First-principles data

Calculations on tungsten trisulfide (P4/ncc) with r²SCAN yield a cell volume per atom of 25.2 A^3/atom.
Calculations on titanium orthosilicate (P2) (+1.5% uniaxial strain along [001]) with r²SCAN+D3(BJ) yield a cell volume per atom of 14.9 A^3/atom.
With PET-OMAD-S (machine-learned potential), we obtain for Li3PbGaTe4 (P-43m) a cell volume per atom of 30.7 A^3/atom.
With PET-OMat-S (machine-learned potential), we obtain for Heusler MnRu2Si (Fm-3m) (+3% biaxial strain in the (001) plane) a cell volume per atom of 13.3 A^3/atom.
Calculations on Ca6MgTl (R-3m) (-1.5% biaxial strain in the (0001) plane) with GGA-PBEsol yield a cell volume per atom of 32.3 A^3/atom.
With GGA-PBE, we obtain for K2MnPI (Ima2) (+2% biaxial strain in the (100) plane) (remark: not the ground state) a cell volume per atom of 35.4 A^3/atom.
Calculations on In8TeSSe6 (Cm) (+0.8% biaxial strain in the (100) plane) with r²SCAN+D3(BJ) yield a cell volume per atom of 30.3 A^3/atom.
With SevenNet-l3i5 (machine-learned potential), we obtain for VMoN2 (P-3m1) a cell volume per atom of 9.5 A^3/atom.
With MACE-MPA-0 (machine-learned potential), we obtain for AuCr2RuO4 (C2/m) (remark: not the ground state) a cell volume per atom of 12.3 A^3/atom.
With MACE-MPA-0 (machine-learned potential), we obtain for Sc2HfO5 (Cmc21) (-1.2% uniaxial strain along [100]) a cell volume per atom of 13.7 A^3/atom.
Calculations on ordered Na0.5Li0.5TaO3 (Cmmm) with SevenNet-l3i5 (machine-learned potential) yield a cell volume per atom of 12.0 A^3/atom.
With PBEsol+D3(BJ), we obtain for ordered HgS0.5Se0.5 (P3m1) a cell volume per atom of 26.7 A^3/atom.
Calculations on K3Au3Sb2 (R-3m) with MACE-MPA-0 (machine-learned potential) yield a cell volume per atom of 32.0 A^3/atom. Measurements on K3Au3Sb2 (R-3m) find a volume of 29.83 Å³/atom (diffraction).
Calculations on NaAu2 (Fd-3m) (-1% biaxial strain in the (001) plane) with r²SCAN yield a cell volume per atom of 20.0 A^3/atom. Measurements on unstrained NaAu2 (Fd-3m) find a volume of 20.16 Å³/atom (diffraction).
With GGA-PBE, we obtain for Pt2CuAl (P4/mmm) (+3% uniaxial strain along [110]) a cell volume per atom of 14.3 A^3/atom.
With GGA-PBEsol, we obtain for RuTiS4 (Cmmm) a cell volume per atom of 17.9 A^3/atom.
Calculations on fluorite-type cobalt disilicide (Fm-3m) with LDA yield a cell volume per atom of 12.3 A^3/atom. Experimentally, it has a volume of 12.87 Å³/atom (diffraction).
With PET-OMat-S (machine-learned potential), we obtain for Mn2NiS2Se (P3m1) (-1% biaxial strain in the (11-20) plane) a cell volume per atom of 15.3 A^3/atom.
With PET-MAD-S 1.6 (machine-learned potential), we obtain for In2S2Se (Cc) a cell volume per atom of 23.4 A^3/atom.
With LDA, we obtain for ScIn3O6 (R3) (-1% uniaxial strain along [11-20]) a cell volume per atom of 12.1 A^3/atom.
With GGA-PBE, we obtain for VCo2Si6 (P-3m1) a cell volume per atom of 13.7 A^3/atom.
Calculations on LiAgIn2Te4 (I-4) with GGA-PBEsol yield a cell volume per atom of 32.7 A^3/atom.
Calculations on ZnTlGaO4 (R3m) (+2.25% biaxial strain in the (10-10) plane) with GGA-PBEsol yield a cell volume per atom of 12.5 A^3/atom.
Calculations on La2ZnHfO6 (Fm-3m) with GGA-PBEsol yield a cell volume per atom of 12.9 A^3/atom.
Calculations on AuGa3 (Amm2) (+4.5% biaxial strain in the (001) plane) with PET-OMat-S (machine-learned potential) yield a cell volume per atom of 19.6 A^3/atom.
Calculations on Co3Zn2O8 (P63mc) (-1% biaxial strain in the (0001) plane) with r²SCAN yield a cell volume per atom of 9.7 A^3/atom.
Calculations on Co2NiSi6 (Fmmm) with GFN1-xTB (tight binding) yield a cell volume per atom of 14.0 A^3/atom.
Calculations on Ti3AlN (Pm-3m) with WC yield a cell volume per atom of 13.7 A^3/atom.
Calculations on Pb2AlNbO6 (P4/mmm) with GGA-PBE yield a cell volume per atom of 12.6 A^3/atom.
With GGA-PBEsol, we obtain for EuC6 (P63/mmc) a cell volume per atom of 10.8 A^3/atom.
Calculations on ordered Hf0.2Zr0.4Ti0.4N (Immm) (+1% biaxial strain in the (001) plane) with GGA-PBEsol yield a cell volume per atom of 10.9 A^3/atom.
With MACE-MPA-0 (machine-learned potential), we obtain for Sn3Hf3N8 (Imm2) a cell volume per atom of 13.3 A^3/atom.